DFT results

CuTe2I in P21/c by HSE06 → calculated lowest direct bandgap 1.627 eV; vs measured: optical gap = 1.2 eV (single crystal, 298 K, spectral reflectance)
Li₁₆Sb₂N₈O in #148, external pressure of 6 GPa by PBE0@PBE → calculated lowest direct bandgap 4.583 eV
Al₄Se₃S in #156, -1% biaxial strain parallel to (0001) by PBEsol+D3 → calculated lowest direct bandgap 2.290 eV
hafnium titanate (HfTiO₄) in #115, external pressure of 20 GPa by GW (G₀W₀@PBE) → calculated lowest direct bandgap 4.069 eV
α-trisilicon tetranitride, uniaxial strain ∥ [11-20]: -1.6% by HSE06@PBE → calculated lowest direct bandgap 6.224 eV; vs measured: unstrained Si3N4 (P31c): optical gap = 5.6 eV (powder, diffuse reflectance edge)
HfSnSi₂O₈ in #119, +1% biaxial strain parallel to (110) by PBE → calculated lowest direct bandgap 2.658 eV
Zn2TiSiO6 in R3 by PBEsol → calculated lowest direct bandgap 2.805 eV
Rb₃TaNb₂O₉ in #8 by PBE0@PBE → calculated lowest direct bandgap 5.170 eV
Ta₃NbO₁₀ in #6, -1.2% biaxial strain parallel to (001) by PBE → calculated lowest direct bandgap 2.780 eV
InGaS₂ in #156, using the InGaSe₂ cell parameters by LDA → calculated lowest direct bandgap 0.442 eV
PdTaNbS₆, freestanding sheet, uniaxial Δa/a0 = +6%, with a the shortest lattice vector by SCAN → calculated lowest direct bandgap 0.724 eV
wurtzite CdS in P63mc by PBEsol → calculated lowest direct bandgap 0.983 eV; vs measured: band gap = 2.4 eV (bulk)
dialuminum trisulfide (Al₂S₃) in #9 by GW (G₀W₀@PBE) → calculated lowest direct bandgap 4.446 eV; vs measured: Al2S3 (P61): band gap = 4.1 eV
SnGe₂O₆ in #5 by GW (G₀W₀@PBE) → calculated lowest direct bandgap 4.743 eV
YTlBr₄ in #65, uniaxial strain ∥ [001]: +2.25% by MS2 → calculated lowest direct bandgap 3.238 eV
orthorhombic tridymite (SiO2) in C2221, +2% uniaxial strain along [001], other dimensions held by HSE06@PBE → calculated lowest direct bandgap 7.309 eV; vs measured: unstrained SiO2 (P42/mnm): optical gap = 8.75 eV (single crystal, 290 K, optical absorption threshold)
Pb₃Cd₂Se₅ in #12, +1% biaxial strain parallel to (001) by HSE06@PBE → calculated lowest direct bandgap 1.579 eV
Sc2Al3B3N8 in Pm by r2SCAN → calculated lowest direct bandgap 2.592 eV
Al2PAs in P-4m2, +1.5% shear strain between [001] and [110] by WC → calculated lowest direct bandgap 1.324 eV
K₂PtC₂ in #164, uniaxial strain ∥ [11-20]: +1% by GLLB-SC → calculated lowest direct bandgap 2.453 eV
BaSr₂Ti₃O₉ in #164, biaxially strained by +2% in the (11-20) plane, cell otherwise fixed by HSE06 → calculated lowest direct bandgap 3.395 eV
Ga5AlAs6 in Cm, +0.5% biaxial strain in the (001) plane by HSE06@PBE → calculated lowest direct bandgap 1.254 eV
strontium magnesium tungstate (Sr₂MgWO₆) in #87, external pressure of 10 GPa by HSE06@PBE → calculated lowest direct bandgap 4.884 eV; vs measured: Sr2MgWO6 (I4/m) at ambient pressure: optical gap = 3.6 eV (at room temperature, from the onset of optical absorption)
LuZn₃PAs₂ in #187 by PBE0@PBE → calculated lowest direct bandgap 2.267 eV
BaPbHfZrO6 in Pmmm, -2% uniaxial strain along [010] by revPBE → calculated lowest direct bandgap 3.568 eV
RbInS₂ in #122 by HSE06@PBE → calculated lowest direct bandgap 2.848 eV
BiTeBr in P63mc, on the lattice of BiTeCl by HSEsol → calculated lowest direct bandgap 1.435 eV; vs measured: unstrained BiTeBr (P3m1): smallest direct gap = 0.59 eV (absorption edge)
GeSi₅ in #8, +2.4% biaxial strain parallel to (001) by r2SCAN → calculated lowest direct bandgap 0.707 eV
ScAlN₂ in #12, biaxially strained by +1.6% in the (010) plane, cell otherwise fixed by PBE → calculated lowest direct bandgap 1.686 eV
ZrOSe in #216, using the ZrOS cell parameters by GW (G₀W₀@PBE) → calculated lowest direct bandgap 1.828 eV
WSSe, freestanding sheet by HSE03 → calculated lowest direct bandgap 2.075 eV
GeSi₃ in #115 by HSE06 → calculated lowest direct bandgap 1.277 eV